Cl1 F5 Fr1 Pt1 in Cm by PBEsol (remark: doubtful: the cell and its end members may not have kept one structure) => alloy formation enthalpy from the R-3m parent compounds FrPtF6 and FrPtCl6 -4.861 meV per atom
Al2 As1 P1 in P-4m2 by r2SCAN => calculated energy gap 1.6 eV
Hf1 S3 Se2 Te1 Ti2 in Cm by optB88-vdW (remark: doubtful: it includes the strain energy of another functional's geometry) => alloy formation enthalpy from the Cm parent compounds Hf3S3Se2Te and Ti3S3Se2Te -1.102 meV per atom
Al3 Co1 Ge2 Nb3 in P-62m by MACE-MPA-0 (machine-learned potential) => bulk modulus B0 197 GPa
beta-diniobium carbide in P-31m by MS1 => enthalpy of formation -0.5 eV atom⁻¹ [expt.: Nb2C (phase not stated): formation enthalpy -190 kJ/mol (298 K)]
Sn2Pt2S7Te in Cm, +1.8% shear strain between [001] and [010] by HSE06 => calculated direct gap Eg,dir 1.500 eV, strain-induced change in total energy 0.548 meV per atom, τ 0.421 GPa
rhombohedral Sb in R-3m, +1% biaxial strain in the (11-20) plane, other dimensions held by PBEsol (remark: without LO-TO splitting) => maximum zone-center phonon frequency (no LO-TO splitting) 141 1/cm [expt.: unstrained Sb (rhombohedral beta-antimony, R-3m): highest zone-centre phonon 150.1 cm⁻¹ (Raman microscopy)]
Sc2PBi in P63/mmc, at 1.5 GPa by r2SCAN => V/N 22 Å³/atom
dicopper antimonide (Cu2Sb) in Fm-3m by BEEF-vdW => enthalpy of formation 0.1 eV atom⁻¹ [expt.: Cu2Sb (P4/nmm): formation enthalpy -12 kJ/mol, or -0.04 eV/atom (thermochemical compilation)]
SrPtZnAl2 in I4mm by SevenNet-l3i5 (machine-learned potential) => lowest optical phonon frequency at Γ (imaginary shown as negative) 67.60 1/cm
Ag2 Cu3 K1 P2 in R-3m by PBEsol => V/N 18 Å³/atom
As2 Cu3 O8 in P-1 by PBEsol (remark: not the ground state) => lowest optical phonon frequency at Γ (imaginary shown as negative) 81.56 1/cm